Computed values

Formula, Space group, Case, Functional, Remark, Volume per atom [Å³ per atom], experimental value
27R-SiC, -, under uniaxial strain of -3% in the [1-100] direction, MACE-MPA-0 (machine-learned potential), -, 10, "unstrained SiC (27-layer polytype, R3m): volume = 10.34 Å³/atom (diffraction)"
NiPt4Al5, "P4/mmm, no. 123", -, PBEsol, -, 14, -
Mo3Si2, "P4/mbm, no. 127", -, PET-MAD-S 1.6 (machine-learned potential), -, 14, -
ScZnGaGe, "Pmmm, no. 47", -, PBEsol, -, 16, -
ordered Cs0.5Rb0.5HI2, "I422, no. 97", -, HSE06, -, 42, -
Ba2ZnAsSb, "P2_1/m, no. 11", -, PBEsol, -, 34, -
Mn2OsSi, "Pmmm, no. 47", -1.2% equibiaxial strain in (100), r2SCAN, doubtful, 12, -
ordered HgBr1.5I0.5, "Cm, no. 8", under 1 GPa, LDA, doubtful: it relaxed to a cell whose proportions differ from the given one's by over 8%, 28, -
hexagonal Co2Ge, -, -, MS1, -, 11, -
Sr2AlAsO6, "Fm-3m, no. 225", -, PET-MAD-S 1.6 (machine-learned potential), -, 11, -
BaGa3Cd, I4mm, -, HISS, -, 24, -
ScBrI2, "P2_1/m, no. 11", -, PET-OMat-S (machine-learned potential), doubtful: it relaxed to a cell whose proportions differ from the given one's by over 8%, 49, -
Co2PdPt, "P4/mmm, no. 123", -, OFR2, -, 13, -
K3YI6, "R-3, no. 148", -, PBEsol, -, 46, -
AgIr7, "P4/mmm, no. 123", -1% equibiaxial strain in (110), PBEsol, -, 14, -
Sr2SI2, "P-3m1, no. 164", -, rVV10, -, 37, -